Calculated properties

Measurements on unstrained S2 W1 (3R, R3m) find an electronic permittivity of 19 (in the basal plane, 298 K, derived from reflectance at 0.83 um). Measurements on unstrained S2 W1 (P63/mmc) find a refractive index of 3.75 (at 1550 nm, in the basal plane, spectroscopic ellipsometry). Within LDA, S2 W1 (P6_3/mmc) (+2.4% biaxial strain in the (0001) plane) is found to have a mean electronic relative permittivity of 12.20 and a long-wavelength refractive index (mean over directions) of 3.492.
half-Heusler HfNiSi (-2.25% biaxial strain in the (001) plane, other dimensions held) was studied in PBE (remark: doubtful), where its mean electronic relative permittivity equals 19.43 and its long-wavelength refractive index (mean over directions) equals 4.408.
When unstrained GaN (P63mc) is measured, the electronic permittivity is 5.35. When unstrained GaN (wurtzite, P63mc) is measured, the refractive index is 2.3 (at 1550 nm). wurtzite GaN (P63mc) (on the lattice of AlN) was studied in PBE, where its mean electronic relative permittivity equals 5.317, its long-wavelength refractive index (mean over directions) equals 2.306 and its birefringence (extraordinary less ordinary index) equals 0.019.
Ag1 S3 Ta1 (R3c) was studied in PBE (remark: doubtful), where its mean electronic relative permittivity equals 14.60 and its long-wavelength refractive index (mean over directions) equals 3.821.
Within PBE, Al2 As1 Ga2 P3 (Amm2) (-2.4% uniaxial strain along [010]) (remark: doubtful) is found to have a mean electronic relative permittivity of 9.818 and a long-wavelength refractive index (mean over directions) of 3.133.
Within r2SCAN, ScGa2Y3N6 (Cm) is found to have a mean electronic relative permittivity of 6.166.
Within PBEsol, Cd2 Mg2 Se1 Te3 (Fmm2) (+1.6% biaxial strain in the (001) plane) (remark: doubtful) is found to have a mean electronic relative permittivity of 6.828 and a long-wavelength refractive index (mean over directions) of 2.613.
In experiments on GaP (sphalerite, F-43m), the refractive index is 3.37. In experiments on GaP (zincblende, F-43m), the electronic permittivity is 9.07 (300 K). Within LDA, GaP (R-3m) (remark: doubtful) is found to have a mean electronic relative permittivity of 12.50 and a long-wavelength refractive index (mean over directions) of 3.536.
Within r2SCAN, Al1 Ga2 N6 Sc3 (Cm) is found to have a mean electronic relative permittivity of 5.848 and a long-wavelength refractive index (mean over directions) of 2.418.
Within PBEsol, Mg1 N2 Sn1 (Pna2_1) (remark: doubtful) is found to have a mean electronic relative permittivity of 6.219 and a long-wavelength refractive index (mean over directions) of 2.494.
Within PBE, Br1 Cs2 F1 (Fm-3m) is found to have a mean electronic relative permittivity of 2.829, a long-wavelength refractive index (mean over directions) of 1.682 and a birefringence (extraordinary less ordinary index) of 0.000.
InVC2 (P63mc) was studied in PBEsol (remark: doubtful), where its mean electronic relative permittivity equals 21.07 and its long-wavelength refractive index (mean over directions) equals 4.591.
Pb1 S4 Zn3 (P3m1) was studied in PBEsol (remark: doubtful), where its mean electronic relative permittivity equals 7.146 and its long-wavelength refractive index (mean over directions) equals 2.673.
In experiments on unstrained AlP (sphalerite, F-43m), the electronic permittivity is 7.5 (derived from refractive index measurements). In experiments on unstrained AlP (zincblende, F-43m), the refractive index is 3 (300 K). Within LDA, cubic AlP (on the lattice of GaP) is found to have a mean electronic relative permittivity of 8.373, a long-wavelength refractive index (mean over directions) of 2.894 and a birefringence (extraordinary less ordinary index) of 0.000.
Within PBE, Al3P2Sb (P3m1) (remark: doubtful) is found to have a mean electronic relative permittivity of 9.609 and a long-wavelength refractive index (mean over directions) of 3.100.
Within PBEsol, Mg1 O4 Zn3 (P3m1) (-3% uniaxial strain along [0001]) (remark: doubtful) is found to have a mean electronic relative permittivity of 4.410 and a long-wavelength refractive index (mean over directions) of 2.100.